DFT results

According to DFT-r2SCAN, Rb2Mn3Ge5O14 (P1) has a max. atomic spin moment m_s of 4.510 Bohr magnetons.
According to vdW-DF-cx, FePtPdNi (Pmmm) has a volume of 13.2 Å³ per atom.
At the rev-vdW-DF2 level, Cu2CdSnO4 (P4mm) shows an a of 3.838 angstrom, a unit-cell edge length c of 7.638 angstrom, a calculated density of 6.230 g cm⁻³ and an average nearest-neighbor distance of 2.027 angstrom.
According to PET-OMat-S (machine-learned potential), NaSb (P6_3/mmc) (wurtzite starting geometry) has a volume of 37.4 Å³ per atom. Experimentally, NaSb (P21/c) has a volume of 29.80 Å³/atom (diffraction).
At the DFT-PBE level, ordered Ge0.9375Si0.0625 (P3m1) (+2.4% biaxial strain parallel to (0001)) (remark: doubtful) shows an energy relative to the unstrained structure of 11.82 meV per atom.
At the DFT-PBE level, ReK2Br6 (Fm-3m) (at the lattice parameters of K2ReCl6) shows a magnetic moment of 0.33 μ_B/atom.
According to SevenNet-l3i5 (machine-learned potential), Al2GaInSb4 (R3m) (remark: without LO-TO splitting) has a highest-frequency Γ mode without LO–TO splitting of 267 cm-1.
According to PET-OMat-S (machine-learned potential), MoWNb (P3m1) (-2% biaxial strain parallel to (0001)) has an energy relative to the unstrained structure of 12.61 meV per atom and an average in-plane stress (σ_xx + σ_yy)/2 (tensile > 0) of -6.194 GPa.
According to DFT (LDA), WSiC2 (P3m1) has a volume of 11.3 Å³ per atom.
At the DFT-PBE level, B20 RuSi shows a compression modulus of 207 GPa.
According to GFN1-xTB (tight binding), GeSiC2 (P3m1) (+3.6% biaxial strain in the (11-20) plane) has a min. optical phonon freq. at Γ (imag. as negative) of 184.5 cm-1.
According to DFT-PBE, VMoC2 (P4/mmm) (on the lattice of VNbC2) has a θ_D^el of 749.5 K.